{"compound": "L10 MnGa", "method": "LDA", "volume [Å³/atom]": 12.4}
{"compound": "HfZr2TiO8", "space_group": "Cmm2, no. 35", "system": "(001) in-plane biaxial strain of +1.6%", "method": "PET-MAD-S 1.6+D3(BJ) (machine-learned potential)", "volume [Å³/atom]": 12.3}
{"compound": "Y2ScInN4", "space_group": "Cm, no. 8", "system": "uniaxially strained by -0.75% along [100]", "method": "PET-OMAD-S (machine-learned potential)", "volume [Å³/atom]": 13.1}
{"compound": "Mn3SiO5", "space_group": "C2/m, no. 12", "method": "PBE+U", "volume [Å³/atom]": 12.0}
{"compound": "NbSi7C4Ge4", "space_group": "P3m1", "method": "PET-OMAD-S (machine-learned potential)", "volume [Å³/atom]": 14.6}
{"compound": "cubic rubidium lead iodide", "method": "r2SCAN", "volume [Å³/atom]": 50.9}
{"compound": "HfTiVN3", "space_group": "P3m1, no. 156", "system": "(10-10) in-plane biaxial strain of -1.6%", "method": "PET-OMat-S (machine-learned potential)", "volume [Å³/atom]": 9.9}
{"compound": "ZrMoCN", "space_group": "P3m1, no. 156", "method": "LDA", "volume [Å³/atom]": 10.7}
{"compound": "SnSi7", "space_group": "Cm", "system": "+1.5% uniaxial strain along [100]", "method": "GFN1-xTB (tight binding)", "volume [Å³/atom]": 23.1}
{"compound": "Pb5C4Ge", "space_group": "R3m", "method": "PBEsol", "volume [Å³/atom]": 20.7}
{"compound": "ZnGeN2", "space_group": "Ima2", "system": "at 5 GPa", "method": "r2SCAN", "volume [Å³/atom]": 12.6, "experiment": "ZnGeN2 (Pna21) at ambient pressure: volume = 11.40 Å³/atom (diffraction)"}
{"compound": "SnSb2O6", "space_group": "R3, no. 146", "system": "uniaxially strained by +0.5% along [11-20]", "method": "PBE+D3(BJ)", "volume [Å³/atom]": 15.0}
{"compound": "CrCo2Si", "space_group": "Fm-3m, no. 225", "method": "vdW-DF-cx", "volume [Å³/atom]": 10.8}
{"compound": "PtRuNi2Si4", "space_group": "Pm, no. 6", "method": "PET-OMAD-S (machine-learned potential)", "volume [Å³/atom]": 13.1}
{"compound": "NaLiAl2S4", "space_group": "C222_1, no. 20", "method": "MACE-MPA-0 (machine-learned potential)", "volume [Å³/atom]": 22.3}
{"compound": "WMo4", "space_group": "R-3m, no. 166", "method": "PBEsol", "volume [Å³/atom]": 15.8}
{"compound": "HgZn4S5", "space_group": "I-4m2", "method": "PBE", "volume [Å³/atom]": 21.4}
{"compound": "Sr3Ir2S7", "space_group": "C2/m, no. 12", "method": "PET-OMat-S (machine-learned potential)", "volume [Å³/atom]": 22.1}
{"compound": "Ti6AlSiC4", "space_group": "P-6m2", "system": "+3% biaxial strain in the (0001) plane", "method": "PET-OMAD-S (machine-learned potential)", "volume [Å³/atom]": 12.6}
{"compound": "1T-PtS2", "space_group": "P-3m1", "method": "rev-vdW-DF2", "volume [Å³/atom]": 18.1, "experiment": "volume = 18.26 Å³/atom (diffraction)"}
{"compound": "NbSSe", "space_group": "R3m, no. 160", "method": "PBE+D3(BJ)", "volume [Å³/atom]": 19.7}
{"compound": "As4S3Te3", "space_group": "C2/m, no. 12", "method": "PBE+D3(BJ)", "volume [Å³/atom]": 24.0}
{"compound": "GeTi2O6", "space_group": "C2, no. 5", "method": "PBEsol", "remark": "doubtful", "volume [Å³/atom]": 17.1}
{"compound": "FePdB", "space_group": "Cm, no. 8", "method": "PBE", "volume [Å³/atom]": 10.7}
{"compound": "Cs2ScAgCl6", "space_group": "P4/mmm, no. 123", "method": "PBEsol", "volume [Å³/atom]": 27.9}
{"compound": "Pd3AuSn2", "space_group": "P-3m1, no. 164", "method": "PBEsol", "volume [Å³/atom]": 17.0}
{"compound": "La4B2N5", "space_group": "C2/m, no. 12", "system": "uniaxially strained by +1.6% along [100]", "method": "CHGNet 0.3.0 (machine-learned potential)", "volume [Å³/atom]": 15.2}
{"compound": "hexagonal close-packed niobium", "method": "PBE", "volume [Å³/atom]": 18.6, "experiment": "Nb (Im-3m): volume = 18.07 Å³/atom (diffraction)"}
{"compound": "titanium nitride", "method": "r2SCAN+D3(BJ)-ATM", "volume [Å³/atom]": 9.4, "experiment": "volume = 9.49 Å³/atom (diffraction)"}
{"compound": "hafnium nitride", "space_group": "P-6m2, no. 187", "method": "r2SCAN", "volume [Å³/atom]": 11.8, "experiment": "HfN (Fm-3m): volume = 11.53 Å³/atom (diffraction)"}
{"compound": "ZrTi3S8", "space_group": "P-4m2", "method": "PBEsol", "volume [Å³/atom]": 20.1}
{"compound": "ScPb2TaO6", "space_group": "Amm2, no. 38", "method": "SevenNet-l3i5 (machine-learned potential)", "volume [Å³/atom]": 14.2}